Computed values

Q: What does B3LYP give for KCd<sub>11</sub>C<sub>12</sub>N<sub>24</sub> (space group C2/m)?
A: The theoretical E<sub>g</sub> is 0.00 eV.

Task: estimate the r2SCAN result for Al<sub>9</sub>Ni<sub>2</sub>Na (space group P6/mmm).
Answer: theoretical E<sub>g</sub> 0.00 eV

Task: estimate the HSE06 result for Y<sub>2</sub>CaO (space group R-3m).
Answer: theoretical E<sub>g</sub> 0.00 eV

Task: estimate the HSE06 result for MgC<sub>2</sub>S<sub>2</sub>O<sub>6</sub>F<sub>6</sub> (space group R-3).
Answer: theoretical E<sub>g</sub> 8.98 eV

Task: estimate the HSE06 result for Ti<sub>2</sub>SrO<sub>5</sub> (space group C2).
Answer: theoretical E<sub>g</sub> 3.55 eV

Task: estimate the HSE06 result for Ho<sub>4</sub>Ba<sub>3</sub>O<sub>9</sub> (space group R32) (remark: 4f levels left out).
Answer: theoretical E<sub>g</sub> 4.74 eV

In the lab, CsLaZnTe3 (Cmcm) shows a band gap of 2.12 eV (orthorhombic, approximate).
Q: What does G0W0 with spin-orbit coupling give for CsLaZnTe3 (space group Cmcm)?
A: The theoretical E<sub>g</sub> is 2.51 eV.

Q: What does HSE06 give for Ti<sub>6</sub>CuN<sub>4</sub> (space group Cmcm)?
A: The theoretical E<sub>g</sub> is 0.00 eV.

Q: What does DD-r²SCANH with spin-orbit coupling give for defect chalcopyrite Ga<sub>2</sub>CdTe<sub>4</sub> (space group I-4)?
A: The theoretical E<sub>g</sub> is 1.90 eV.

In experiments on AlGa2N3 (alloy, P63mc), the band gap is 4.09 eV (film, photoluminescence peak).
Q: What does HSE06 give for AlGa<sub>2</sub>N<sub>3</sub> (space group Imm2)?
A: The theoretical E<sub>g</sub> is 3.81 eV.

Task: estimate the HSE06 result for Sn<sub>3</sub>Ba<sub>2</sub>O<sub>8</sub> (space group C2/m).
Answer: theoretical E<sub>g</sub> 3.87 eV

Task: estimate the r2SCAN result for SnTiO<sub>4</sub> (space group P-42<sub>1</sub>m).
Answer: theoretical E<sub>g</sub> 2.22 eV